compound	space group	system	theory	remark	mean atomic volume [Å3/atom]	lab value
3C-silicon carbide	F-43m	under uniaxial strain of -1% in the [001] direction	PBE+D3(BJ)	-	10.3	unstrained SiC (F-43m): volume 10.35 Å³/atom (diffraction)
PdNiSi2	Pmm2	under uniaxial strain of -1.5% in the [001] direction	PET-OMat-S (machine-learned potential)	doubtful	13.0	-
InAuO	Cmme	under 6 GPa pressure	MACE-MPA-0 (machine-learned potential)	-	18.2	-
AlB2Sb3	P-3m1	-	DFT (LDA)	-	20.5	-
La2TiScO6	P4/mmm	-	PET-OMat-S (machine-learned potential)	-	13.0	-
MnNbP2	P-3m1	under 1.5 GPa pressure	AM05	-	13.6	-
iron diantimonide (FeSb2)	I4/mcm	under uniaxial strain of -0.5% in the [001] direction	DFT (PBEsol)	-	18.6	unstrained FeSb2 (Pnnm): volume 20.32 Å³/atom (diffraction)
Pb2TiSnO6	P4/mmm	under 12 GPa pressure	MACE-MPA-0+D3(BJ) (machine-learned potential)	-	12.2	-
γ-titanium aluminide	-	-	DFT (PBE)	-	16.2	-
ordered Si0.375Ge0.625	P-43m	-	RPBE	-	23.0	-
Hf6VSiC4	P-6m2	-	DFT (PBEsol)	-	14.5	-
Cd2Zn3Se2Te3	Cm	-	revPBE	-	30.2	-
Cd3SeTe2	Imm2	biaxially strained by +1.5% in the (010) plane	bond-order (force field)	-	32.3	-
4H-ZnS	P63mc	-0.75% biaxial strain in the (0001) plane	Stillinger-Weber (force field)	-	19.6	unstrained ZnS (4-layer polytype, P63mc): volume 19.81 Å³/atom (diffraction)
cuprite (cuprous oxide)	-	-	PET-OMAD-S (machine-learned potential)	-	12.6	volume 12.97 Å³/atom (diffraction)
PbGeCSi	R3m	at 4 GPa	revPBE	-	18.2	-
CsCu2Br3	Cmcm	under 2 GPa pressure	DFT (PBEsol)	-	25.2	CsCu2Br3 (Cmcm) at ambient pressure: volume 29.52 Å³/atom (diffraction)
Heusler TiFe2Sn	Fm-3m	biaxially strained by -0.8% in the (001) plane	DFT (r2SCAN)	-	13.3	unstrained TiFe2Sn (Fm-3m): volume 14.01 Å³/atom (diffraction)
yttrium orthoaluminate (YAlO3)	R-3c	biaxially strained by +2.25% in the (0001) plane	DFT (PBEsol)	-	10.4	unstrained YAlO3 (P63/mmc): volume 12.34 Å³/atom (diffraction)
WCr3O8	Pm	biaxially strained by -0.5% in the (001) plane	MACE-MPA-0 (machine-learned potential)	-	11.4	-
V2WMoS8	P-6m2	under uniaxial strain of +2% in the [1-100] direction	PBE+D3(BJ)	-	17.1	-
double perovskite LiLa2RuO6	-	-	PET-OMat-S (machine-learned potential)	-	12.6	volume 12.20 Å³/atom (diffraction)
Cd2MnTe3	Cm	under uniaxial strain of +2% in the [010] direction	DFT (PBEsol)	-	32.4	-
InGaBN3	I4mm	-	SevenNet-0 (machine-learned potential)	-	10.4	-